- Cl2H5N (#44): HSE06+D3 V/N 13.9 Å3/atom
- Al3As6PSb4 (#160): r²SCAN+D3(BJ) V/N 28.9 Å3/atom
- Ba2IrO6Pt (#225): PET-OMat-S (machine-learned potential) (remark: not the ground state) V/N 14.0 Å3/atom
- Ir3In (I4/mmm): PET-OMAD-S (machine-learned potential) V/N 15.1 Å3/atom
- WPd4 (I4/m): rMS-RPBEl V/N 14.7 Å3/atom
- AlNbW (#63): optB88-vdW V/N 16.6 Å3/atom
- KLiTe (#62): PET-OMat-S (machine-learned potential) V/N 29.6 Å3/atom; vs experiment: KLiTe (P4/nmm): volume 30.12 Å³/atom (diffraction)
- Ba2O5W (#62), +1% uniaxial strain along [001]: PBEsol V/N 15.0 Å3/atom
- ordered ZrSi1.75Ge0.25 (#8): PET-MAD-S 1.6 (machine-learned potential) V/N 17.0 Å3/atom
- CdO5Sr4 (#139): r²SCAN+D4 V/N 16.2 Å3/atom
- NiPtZnZr (#119): MS-B86bl V/N 15.3 Å3/atom
- Br4Cl2KNaTe (#5): HSE06 V/N 36.0 Å3/atom